Computed values

Al2Mn (space group P4/mmm) by hybrid DFT (HSE06) (remark: doubtful) → maximum phonon frequency at Γ (simulation cell) 376.5 cm^-1
gadolinium nickelate (space group R-3c) by hybrid DFT (HSE06) → mean density of states in a window of roughly ±0.2 eV centred on EF 0.087 states/eV per atom, degree of spin polarisation around EF 100 %, largest single-site spin moment (m_max) 6.871 μ_B
ZrLuBa2O6 (space group C2/m) by MS-B86bl (remark: doubtful: it includes the strain energy of another functional's geometry) → ΔHf -2.9 eV per atom
BaLaAgS3 (space group Cmcm) by PET-OMat-S (machine-learned potential) → ΔHf -1.7 eV per atom
NiPtAl2 (space group P4/mmm) by hybrid DFT (HSE06) → mean density of states in a window of roughly ±0.2 eV centred on EF 0.321 states/eV per atom, average Fermi velocity 8.562 10⁵ m/s
Tl2MgSiS4 (space group I-42m) by DFT (PBEsol) → bulk modulus B0 35 GPa
ZnS (space group P63mc), +1% uniaxial strain along [1-100] by DFT (r2SCAN) → V/N 20 Å³/atom [expt.: unstrained ZnS (16-layer polytype, P63mc): volume = 19.78 Å³/atom (diffraction)]
Zr3S4Se2 (space group P3m1) by SOGGA11 (remark: doubtful: it includes the strain energy of another functional's geometry) → ΔHf -1.5 eV per atom
tetragonal PdO (space group P42/mmc), +1% uniaxial strain along [001] by MACE-MPA-0 (machine-learned potential) → V/N 13 Å³/atom [expt.: unstrained PdO (P42/mmc): volume = 12.23 Å³/atom (diffraction)]
VNbAs2P2 (space group Cm) by DFT (r2SCAN) → modulus of rigidity (Hill average) 105.7 GPa, Young's modulus (Voigt–Reuss–Hill average) 254.5 GPa, νH 0.204, aggregate compressional wave velocity VP 6.804 km s⁻¹, S-wave velocity of the polycrystalline material 4.151 km s⁻¹, Debye temperature ΘD from the average sound velocity 541.2 K
RbMgSb (space group P4/nmm), at 0.5 GPa by PET-MAD-S 1.6 (machine-learned potential) → V/N 33 Å³/atom
Ag2RuZr (space group P4/mmm) by hybrid DFT (HSE06) (remark: doubtful: it includes the strain energy of another functional's geometry) → ΔHf -0.1 eV per atom